DFT results

| formula | space group | observed | theory | atomic volume [A^3/atom] |
|---|---|---|---|---|
| (CF$_{4}$)(ClF) | No. 160 | - | rev-vdW-DF2 | 17.2 |
| Li$_{3}$Ge$_{4}$Br$_{11}$ | No. 2 | - | r2SCAN+rVV10 | 27.6 |
| FrUTaO$_{6}$ | No. 91 | - | r²SCAN | 17.6 |
| Cs$_{2}$RbCl$_{2}$ | No. 166 | - | rev-vdW-DF2 | 50.2 |
| zinc-blende beryllium sulfide | - | - | r²SCAN | 14.4 |
| ThPd4Ge12 | Im-3 | - | r²SCAN | 18.8 |
| aluminum | No. 164 | Al (Fm-3m): volume 16.60 Å³/atom (diffraction) | r²SCAN | 16.1 |
| Mg$_{2}$Hg | No. 51 | Mg2Hg (Pnma): volume 21.05 Å³/atom (diffraction) | r²SCAN | 21.0 |
| BaYCuS$_{3}$ | No. 63 | - | r2SCAN+rVV10 | 22.8 |
| NaCaCu$_{2}$Sb$_{4}$ | No. 99 | - | PBEsol | 23.0 |
| CdBe(SCN)$_{4}$ | No. 4 | - | r²SCAN | 25.4 |
| barium cyanate | No. 167 | - | r2SCAN+rVV10 | 13.7 |
| α-yttrium dicarbide | - | volume 13.95 Å³/atom (diffraction) | r2SCAN+rVV10 | 13.8 |
| LiIrS$_{2}$ | No. 166 | - | r2SCAN+rVV10 | 15.8 |
| RbLaS2 | R-3m, no. 166 | volume 30.54 Å³/atom (293 K, diffraction) | r²SCAN | 30.9 |
| TbScS$_{3}$ | No. 62 | - | r²SCAN | 21.3 |
| Na$_{2}$TiO$_{3}$ | No. 15 | - | r²SCAN | 13.2 |
| Li2ZrCl6 | R-3 | - | r2SCAN+D4 | 22.9 |
| KYTe$_{2}$ | No. 166 | - | r2SCAN+rVV10 | 35.0 |
| Al$_{4}$P$_{2}$S$_{3}$ | No. 36 | - | HSE06 | 21.8 |
| ScAl3C2O2 | R-3m | - | r²SCAN | 10.8 |
| NaI | P63/mmc | NaI (Fm-3m): volume 33.90 Å³/atom (diffraction) | r2SCAN+rVV10 | 32.7 |
| NaSnS$_{2}$ | No. 166 | - | r2SCAN+rVV10 | 21.6 |
| sodium triborate | No. 62 | NaB3O5 (P21/c): volume 11.12 Å³/atom (diffraction) | r2SCAN+rVV10 | 13.2 |
| Na5LiO2Se | P4/mmm | - | r²SCAN | 19.0 |
| TiGeO4 | P2/c | - | r²SCAN | 9.7 |
| Pb2HgO2Br2 | C2/m | - | rev-vdW-DF2 | 23.5 |
| Pb$_{2}$(BO$_{3}$)F | No. 150 | Pb2(BO3)F (P63/m): volume 15.75 Å³/atom (296 K, diffraction) | r2SCAN+rVV10 | 15.1 |
| downeyite (selenium dioxide) | - | volume 14.58 Å³/atom (139 K, diffraction) | r²SCAN | 15.2 |
| AuZnIn | No. 216 | - | r²SCAN | 20.8 |
| Zr$_{3}$CdC | No. 63 | - | r2SCAN+rVV10 | 18.8 |
| thallium tetrafluoroaluminate | No. 140 | volume 14.11 Å³/atom (diffraction) | HSE06 | 14.3 |